DFT results

[HSE06] Ca₂LaNbO₆ (calcium lanthanum niobium oxide) [C2/m]: calculated smallest direct gap = 4.776 eV, hole eff. mass (directional harmonic avg.) = 2.232 m0
[rVV10] C30H20 [P-1], at 2 GPa (remark: doubtful: the cell isn't fully relaxed): calculated smallest direct gap = 1.403 eV
[WC] Sn3As4 [P-43m], at 3 GPa: calculated smallest direct gap = 0.732 eV
[rVV10] r-BN, at 4.5 GPa: calculated smallest direct gap = 4.703 eV [experiment: BN (hexagonal (layered), P63/mmc): smallest direct gap 6.42 eV (film, 300 K, photocurrent excitation spectroscopy)]
[Hartree-Fock] MgHg₄SeTe₄ [Imm2], at the lattice parameters of CdHg₄SeTe₄: calculated smallest direct gap = 5.683 eV
[GW (G0W0 from PBE)] Al5InP2As4 [P3m1], +1% uniaxial strain along [1-100]: calculated smallest direct gap = 1.981 eV
[HSE06] Ti₂SnSe₆ (titanium tin selenide) [C2/m]: calculated smallest direct gap = 0.841 eV
[r2SCAN] pyrite-type GeN₂ [Pa-3]: calculated smallest direct gap = 3.401 eV
[LDA] Pb3Sb2O8 [C2/m]: calculated smallest direct gap = 2.156 eV
[sX-LDA] Sn3Ge5Se8 [P1]: calculated smallest direct gap = 1.175 eV
[HSE06] TeSe3O [P1]: calculated smallest direct gap = 1.988 eV
[DD-RSH-CAM] Al2SSe2 [Cc]: calculated smallest direct gap = 4.189 eV